Simulation summary

| crystal | symmetry | system | functional | theoretical E_g (direct) [eV] | lab value |
|---|---|---|---|---|---|
| fergusonite LaNbO4 | C2/c | +2% biaxial strain in the (010) plane | optB86b-vdW | 3.857 | unstrained LaNbO4 (monoclinic fergusonite, C2/c): band gap = 4.35 eV (powder, UV-vis diffuse reflectance) |
| ordered Ge₀.₇₅Si₀.₂₅ | P4̄m2 | - | GFN1-xTB (tight binding) | 0.267 | - |
| InGeS₃ | C2/m | -3% (001) biaxial strain, out-of-plane dimension fixed | HISS | 2.448 | - |
| InGa₃P₃As | R3m | -1.5% (0001) biaxial strain, out-of-plane dimension fixed | r2SCAN0 | 2.200 | - |
| SnGe₃Se₃Te | Pm | - | hybrid DFT (HSE06) | 1.123 | - |
| zincblende CdSe | F4̄3m | - | B3PW91 | 1.774 | band gap = 1.7 eV (sphalerite, 300 K, direct) |
| Na₂HgGeSe₄ | I4̄2m | - | DFT (PBEsol) | 0.971 | - |
| LaSe₂ | C2/m | - | hybrid DFT (HSE06) | 2.479 | - |